Computed values

With r2SCAN+D4, we obtain for Mn3Sn [No. 194] a spin moment of Mn of 3.81 μB. As measured, it has an ordered moment of 3 μB (hexagonal, AB-stacked breathing kagome, for Mn, neutron diffraction). Calculations on 2-MnP4 [P-1] with r2SCAN+D4 yield a computed band gap of 0.65 eV. As measured, MnP4 (monoclinic 8-layer (8L), C2/c) has a band gap of 0.28 eV (single crystal, thermal gap, twice the resistivity activation energy, resistivity vs temperature). Calculations on Heusler Mn2VGa [No. 225] with r2SCAN meta-GGA yield a net magnetic moment of 1.11 μB per atom. Experiment gives it a saturation moment per atom of 0.47 μB (L21, at 4.2 or 5 K). Calculations on strontianite (strontium carbonate) [No. 62] with MACE-MPA-0 (a learned potential that was trained on PBE), at its own relaxed structure and not DFT's yield a formation energy of -2.23 eV per atom. In the lab, it shows a formation enthalpy of -1218 kJ/mol (strontianite, 298 K). Calculations on double perovskite barium nickel tungstate with HSE06 hybrid DFT yield a spin moment of Ni of 1.74 μB. Experiment gives it an ordered moment of 2.3 μB (perovskite, for Ni, neutron diffraction). With r2SCAN meta-GGA, we obtain for Heusler Ru2TiSn a formation energy of -0.65 eV per atom. With r2SCAN+rVV10, we obtain for Ir3Ge7-type trimolybdenum heptaantimonide a volume of 22.0 Å³ per atom. Calculations on sodium iodide [No. 225] with PBE0 yield a static dielectric constant of 7.7. When it is measured, the static permittivity is 7.31 (NaCl structure, 300 K, 500 Hz to 20 MHz). With vdW-DF2, we obtain for half-Heusler titanium cobalt antimonide [No. 216] a longitudinal speed of sound of 5.29 km/s, a transverse speed of sound of 2.93 km/s and a Debye temperature of 368 K. Experiment gives TiCoSb (F-43m) a longitudinal speed of sound of 5.699 km/s, a transverse speed of sound of 3.237 km/s and a Debye temperature of 416 K (polycrystal, from elastic constants, from speeds of sound). With rVV10, we obtain for ytterbium monoarsenide [No. 225] a volume of 24.8 Å³ per atom. In the lab, it shows a volume of 23.12 Å³/atom (diffraction). Calculations on ZnCr2Se4 [No. 227] with HSEsol yield a spin moment of Cr of 2.96 μB. Experimentally, it has an ordered moment of 3 μB (for Cr, 4.2 K). With revTPSS, we obtain for alpha-samarium metal (remark: 4f moments left out) a net magnetic moment of 0.00 μB per atom. With optB86b-vdW, we obtain for GdPt2 [Fd-3m] a lattice constant a of 7.674 Å. In experiments on it, a = 7.634 Å (diffraction). Calculations on altaite (lead monotelluride) with revPBE+D3 yield an elastic constant C33 of 132 GPa, an elastic constant C44 of 13.7 GPa and an elastic constant C66 of 13.7 GPa. As measured, it has a C44 of 13.22 GPa (single crystal, 300 K). Calculations on normal spinel magnesium aluminium oxide with PBE0 yield a highest phonon at Γ with LO-TO splitting of 861 cm⁻¹. With GGA-PBE, we obtain for Co2TiSi [Fm-3m] a lattice constant a of 5.750 Å. In the lab, it shows a = 5.743 Å. Calculations on matlockite-type lead bromide fluoride with vdW-DF-cx yield a volume of 21.8 Å³ per atom. Experimentally, it has a volume of 22.10 Å³/atom (diffraction). With r2SCAN+rVV10 with independent particles and HSE06's gap, where absorption reaches 1 per μm, we obtain for Na2MnGe2Se6 [No. 140] (on the r2SCAN+rVV10 structure) a computed optical gap of 2.50 eV. Experimentally, Na2MnGe2Se6 (I4/mcm) has an optical gap of 1.93 eV (an indirect gap, at an unstated temperature, by UV-vis-NIR spectroscopy). With r2SCAN meta-GGA, we obtain for chromium(III) oxide chloride [No. 59] a cohesive energy of 4.54 eV per atom. Calculations on pentasilver orthoperiodate [No. 167] with r2SCAN+rVV10 yield a formation energy of -0.31 eV per atom. Calculations on thenardite (disodium sulfate) with BLYP yield a formation energy of -1.78 eV per atom. When it is measured, the formation enthalpy is -1384.5 kJ/mol (298 K). Calculations on TiCl4 [P21/c] with vdW-DF-cx yield a volume of 32.1 Å³ per atom. As measured, TiCl4 (P21/c) has a volume of 29.62 Å³/atom (150 K, diffraction). Calculations on Yb [Fm-3m] with BLYP yield a volume of 37.3 Å³ per atom. Experimentally, Yb (P63/mmc) has a volume of 41.63 Å³/atom (diffraction). With r2SCAN+D3, we obtain for La4FeSb2Se10 [No. 57] (remark: D3 may have made this false; in its own antiferromagnetic order) a net magnetic moment of 0.00 μB per atom.